{"compound": "magnesium zinc oxide (MgZn₅O₆)", "space_group": "C222, No. 21", "system": "+1.6% biaxial strain in the (010) plane, other dimensions held", "method": "PBEsol", "computed direct gap E_g,dir [eV]": 0.924}
{"compound": "Pt₅Cu intermetallic", "space_group": "Amm2, No. 38", "method": "vdW-DF2", "remark": "doubtful: it includes the strain energy of another functional's geometry", "enthalpy of formation [eV atom⁻¹]": 0.14}
{"compound": "TiRu₅CoAl₅ intermetallic", "space_group": "I4̄m2, No. 119", "method": "PET-OMat-S (machine-learned potential)", "atomic volume [Å3/atom]": 13.5}
{"compound": "lithium aluminum carbide (LiAlC)", "space_group": "P6₃/mmc, No. 194", "method": "GW (G0W0 from PBE)", "computed direct gap E_g,dir [eV]": 2.796}
{"compound": "Ta3Sn", "space_group": "Pm-3n", "system": "at 8 GPa", "lab value": "Ta3Sn (Pm-3n) at ambient pressure: volume = 18.36 Å³/atom (diffraction)", "method": "PBEsol", "atomic volume [Å3/atom]": 17.5}
{"compound": "strontium nickel phosphide (SrNiP₆)", "space_group": "C2/m, No. 12", "system": "on the lattice of SrPdP6", "method": "r²SCAN", "average nearest-neighbour interatomic distance [Å]": 2.339, "average distance from the Ni site to its 4 nearest neighbors [Å]": 2.282}
{"compound": "Hg₂Cd₃Se₃Te₂", "space_group": "R3m, No. 160", "method": "r²SCAN", "enthalpy of formation [eV atom⁻¹]": -0.47}
{"compound": "neodymium sulfide (NdS₃)", "space_group": "Cmcm, No. 63", "method": "rev-vdW-DF2", "enthalpy of formation [eV atom⁻¹]": -1.34}